Calculations on TiNbSi4 (space group Amm2) with GGA-PBEsol yield a calculated band gap of 0.00 eV.
With r2SCAN+D3(BJ), we obtain for a (100)-oriented monoclinic InN5Sc4 surface (space group C2/m, No. 12) (4.6 Å slab) an electron work function of 3.73 eV.
With PET-MAD-S 1.6 (machine-learned potential), we obtain for a (100)-oriented orthorhombic Cd2SSe surface (space group Pmn21, No. 31) (8.3 Å slab) a surface energy of 0.35 J/m².
Calculations on rhombohedral zinc silicon nitride (ZnSiN2) (space group R3m, No. 160) with HSE03 yield a calculated band gap of 1.71 eV.
Calculations on a nanosheet of monoclinic silver tetrachloroaluminate (AgAlCl4) (space group C2/m, No. 12) (layer count 1) with HSE06@PBE yield a calculated band gap of 4.77 eV.
As measured, Ca2N2Zn (I4/mmm) has an optical gap of 1.6 eV (roughly, an indirect gap, at 300 K, by diffuse reflectance, on a polycrystal). Calculations on tetragonal Ca2N2Zn (space group I4/mmm, No. 139) with HSE06@PBE yield a calculated band gap of 1.84 eV.
Calculations on orthorhombic Bi2Ca2OSr2 (space group Imm2, No. 44) with r²SCAN yield an atomic volume of 29.4 Å3/atom.
With GGA-PBEsol, we obtain for a (100)-oriented orthorhombic Si2TiZr surface (space group Pmn21, No. 31) (9.2 Å slab) a density of electronic states g(E) within roughly 0.2 eV on either side of the Fermi level of 0.520 states/eV per atom.
Experiment gives C (diamond, Fd-3m) a smallest direct gap of 7.3 eV. With non-SCC DFTB+LJ (tight binding), we obtain for BC8 carbon a calculated direct band gap of 5.056 eV.
With GGA-PBEsol, we obtain for Se_{Cl} in antiperovskite ClNa3O (substituted fraction x = 1/8) a calculated widest gap in the density of states around EF of 2.105 eV and a calculated energy separation between the highest filled and lowest empty states of 0.000 eV.
With r2SCAN+D3(BJ)-ATM, we obtain for lacunar spinel GaMo4S8 (space group F-43m, No. 216) a maximum spin magnetic moment on a single atom of 0.166 μB.
Calculations on a sheet of Mo2SeSTe2 with GGA-PBEsol (remark: doubtful) yield a CBM depth below vacuum of 4.44 eV.